| Formula | Space group | Case | expt. | Method | Remark | Result |
|---|---|---|---|---|---|---|
| YTiAg<sub>4</sub> | Cmmm, #65 | - | - | HSE12s | - | calculated energy gap 0.00 eV |
| LaAlPb | I41md | - | - | DFT (LDA) | without LO-TO splitting | ω<sub>max</sub>(Γ) 321 1/cm |
| Ta2Co | I4/mcm | - | volume = 15.49 Å³/atom (diffraction) | r2SCAN+SOC | - | cell volume per atom 15.3 Å³ per atom |
| ZnGaAlSeS<sub>2</sub>Te | P1, #1 | - | - | DFT-PBEsol | - | ΔE<sub>f</sub> -0.69 eV/atom |
| Cd3Hg2Se5 | R3m | -0.5% biaxial strain in the (10-10) plane | - | CAM-B3LYP+SOC | - | calculated E<sub>g</sub> (direct) 2.739 eV |
| 8H-silicon carbide | - | - | volume = 10.34 Å³/atom (8-layer polytype, diffraction) | SCAN+rVV10 | - | cell volume per atom 10.3 Å³ per atom |
| Cr<sub>2</sub>MoVN<sub>4</sub> | P3m1, #156 | - | - | DFT-HSE06 | - | C<sub>33</sub> 913.2 GPa; C<sub>44</sub> 265.9 GPa; VRH Poisson's ratio 0.210; polycrystalline longitudinal sound velocity 9.835 km/s; polycrystalline shear wave velocity 5.959 km/s; Debye temperature from elastic constants 960.8 K |
| CoAl2 | Fm-3m | on the lattice of PtAl2 | - | DFT-HSE06 | - | magnetization M 0.61 μB per atom |
| SrK<sub>2</sub>S<sub>2</sub> | P-3m1, #164 | - | - | rev-vdW-DF2 | - | cell volume per atom 29.8 Å³ per atom |
| LaAgNiZn | R3m | - | - | PBEsol+DMFT | - | max. long-lived d moment (PM state) 0.069 μB; maximum short-time (τ = 0) d-shell moment 0.956 μB; quasiparticle mass enhancement 1.133 |
| Y<sub>2</sub>S<sub>2</sub>Te | Immm, #71 | - | - | RS-DDH | - | calculated energy gap 2.84 eV |
| ScAgS<sub>2</sub> | C2, #5 | - | - | DFT-PBEsol | doubtful | average electron effective mass 0.82 m_e |
| RbSrSb | P4/nmm, #129 | - | - | DFT-PBEsol | without LO-TO splitting | ω<sub>max</sub>(Γ) 138 1/cm |
| V2NbFe | Fm-3m | - | - | DFT-PBEsol | - | K<sub>0</sub> 218 GPa |
| ordered GaP<sub>0.6</sub>As<sub>0.4</sub> | Imm2, #44 | - | - | DFT-PBEsol | - | ΔE<sub>f</sub> -0.36 eV/atom |
| In<sub>2</sub>Ga | C2/m, #12 | in the In<sub>2</sub>Sn lattice | - | PET-MAD-S 1.6 (machine-learned potential) | - | lowest q = 0 optical phonon frequency ν<sub>opt</sub> (minus sign if imaginary) 16.21 1/cm |
| Ca<sub>2</sub>Pt<sub>5</sub>AuAl<sub>4</sub> | Cmmm, #65 | +1.5% [001] uniaxial strain | - | DFT-r2SCAN | without LO-TO splitting | ω<sub>max</sub>(Γ) 405 1/cm |
| AgGa2AsTe2 | I-4m2 | - | - | DFT-r2SCAN | - | ΔE<sub>f</sub> -0.34 eV/atom |
| Cu2Sb-type manganese aluminum germanide | - | under 20 GPa pressure | - | DFT-PBEsol | - | lowest q = 0 optical phonon frequency ν<sub>opt</sub> (minus sign if imaginary) 142.1 1/cm |
| Ag2PtF6 | R-3 | - | - | PET-MAD-S 1.6 (machine-learned potential) | - | cell volume per atom 14.3 Å³ per atom |
| SrRuHgH<sub>6</sub> | R3m, #160 | - | - | WC | doubtful | average electron effective mass 1.96 m_e |
| Ag<sub>2</sub>HgGeS<sub>3</sub>Te | Cm, #8 | - | - | DFT (LDA) | - | cell volume per atom 23.4 Å³ per atom |
| Zn<sub>3</sub>GaAlS<sub>6</sub> | R3m, #160 | - | - | DFT-r2SCAN | - | D<sub>calc</sub> 3.768 g cm⁻³; avg. NN distance r<sub>NN</sub> 2.307 Å; a-axis length 3.711 Å; length of lattice vector c 53.80 Å; mean radius of the first coordination shell around the sulfur site 2.406 Å |
| Li<sub>2</sub>ScMnSe<sub>4</sub> | P2/m, #10 | - | - | DFT-r2SCAN | - | average distance between Li and its 6 nearest neighbours 2.755 Å |